* InSbSe (Pnma): rev-vdW-DF2 calculated min. direct gap 0.70 eV
* ordered Sr<sub>0.5</sub>Ca<sub>0.5</sub>S (P4/mmm): HSE06 hybrid DFT calculated min. direct gap 3.44 eV
* Ba<sub>3</sub>Pb<sub>2</sub>S<sub>7</sub> (P2<sub>1</sub>/c): HSE06 hybrid DFT calculated min. direct gap 2.17 eV, bandgap calculated with spin–orbit coupling (SOC) 2.15 eV
* C<sub>4</sub>H<sub>4</sub>O<sub>3</sub>N<sub>2</sub> (P2<sub>1</sub>2<sub>1</sub>2<sub>1</sub>): HSE06 hybrid DFT calculated min. direct gap 4.38 eV
* BeGeAsP (Cc): HSE06 hybrid DFT calculated min. direct gap 1.71 eV, density 4.21 g/cm^3, energy above the convex hull of competing phases 4 meV per atom
* SnP<sub>2</sub>S<sub>6</sub> (R3): HSE06 hybrid DFT calculated min. direct gap 2.37 eV
* orthorhombic CaZrO3 (Pnma): r2SCANh calculated min. direct gap 5.47 eV, density 4.64 g/cm^3 [experiment: density = 4.621 g/cm³ (perovskite type, X-ray cell volume)]
* Ac3UO7 (Cmcm): HSE06 hybrid DFT calculated min. direct gap 3.75 eV, density 8.92 g/cm^3, energy above the convex hull of competing phases -65 meV per atom
* AuSCN (R3m): HSE06 hybrid DFT calculated min. direct gap 2.73 eV, bandgap calculated with spin–orbit coupling (SOC) 2.06 eV
* Ca<sub>3</sub>CdO<sub>4</sub> (Cmmm): HSE06+D3 calculated min. direct gap 4.75 eV, bandgap calculated with spin–orbit coupling (SOC) 4.41 eV, density 4.71 g/cm^3, energy above the convex hull of competing phases 1 meV per atom
* Ca<sub>2</sub>TaMoO<sub>6</sub> (P2<sub>1</sub>/m): r2SCAN+U calculated min. direct gap 2.44 eV
* Ga2ZrO5 (Cmcm): HSE06 hybrid DFT calculated min. direct gap 5.37 eV
* ScMoO<sub>4</sub> (Pbcn): PBE0 calculated min. direct gap 2.34 eV, density 4.96 g/cm^3
* monoclinic nickel tungstate: HSE06 hybrid DFT calculated min. direct gap 4.06 eV [experiment: NiWO4 (P2/c): smallest direct gap = 3.0 eV (nanostructure, UV-Vis-NIR absorbance)]
* NaNb3O8 (Ibam): HSE06 hybrid DFT calculated min. direct gap 3.85 eV
* NaGaGe<sub>2</sub>O<sub>6</sub> clinopyroxene: HSE06 hybrid DFT calculated min. direct gap 5.07 eV